DFT results

Cs2HfCl5I in I4mm / DFT-HSE06 / harmonic average of the effective mass of holes over crystal directions: 1.113 mₑ
β-MoGe<sub>2</sub>, (100) surface plane, 8.2 Å film / r2SCAN+SOC / WF: 4.73 eV
tetragonal Cd<sub>2</sub>OS in #122 / DFT-PBEsol / volume per atom: 20.1 Å³ per atom
monoclinic ScOF, (010) surface plane, 7.7 Å film / HSE03 / calculated lowest direct bandgap: 3.325 eV
Ba2La4As3N2 in I4/mmm, neutral N vacancy, 33-atom cell / DFT-PBEsol / mean density of states in a window of roughly ±0.4 eV centred on E<sub>F</sub>: 0.420 states/eV per atom
tetragonal CrAl<sub>4</sub> in #87 / DFT-PBEsol / mean density of states in a window of roughly ±0.2 eV centred on E<sub>F</sub>: 0.461 states/eV per atom / spin polarization near the Fermi level: -14.80 % / G<sub>VRH</sub>: 28.77 GPa / Young's modulus (Voigt–Reuss–Hill average): 79.88 GPa / elastic stiffness coefficient c<sub>11</sub>: 152.7 GPa / elastic stiffness coefficient c<sub>12</sub>: 108.0 GPa
Ga8As3Sb5 in Pm, neutral Ga vacancy (site 5 of 8), 32-atom cell / DFT-r2SCAN / mean density of states in a window of roughly ±0.4 eV centred on E<sub>F</sub>: 0.227 states/eV per atom
monoclinic RbCuO<sub>2</sub> in #15, (100) surface plane, 12.7 Å film / DFT-HSE06 / calculated E<sub>g</sub>: 2.46 eV
Mg2HgZn2Te5 in Imm2 / r2SCAN+rVV10 / harmonic average of the effective mass of holes over crystal directions: 0.384 mₑ
full-Heusler TiCo<sub>2</sub>Sn / DFT (LDA) / mean density of states in a window of roughly ±0.4 eV centred on E<sub>F</sub>: 0.789 states/eV per atom / spin polarization near the Fermi level: -13.20 % / maximum local spin moment: 0.772 μ_B [experiment: ordered moment = 1.03 μB (for Co, Moment per Co)]
monoclinic CoSi in #14, (100) surface plane, 7.6 Å film / DFT-PBEsol / surface formation energy: 2.52 J/m2
stannite Cu<sub>2</sub>CdGeSe<sub>4</sub> in #121, point defect Ta<sub>Cu</sub>, 1 in 8 / DFT-HSE06 / calculated largest E<sub>g</sub> near the Fermi energy: 0.324 eV / calculated E<sub>LUMO</sub> − E<sub>HOMO</sub>: 0.000 eV [experiment: undoped Cu2CdGeSe4 (α, stannite type, I-42m): band gap = 1.2 eV]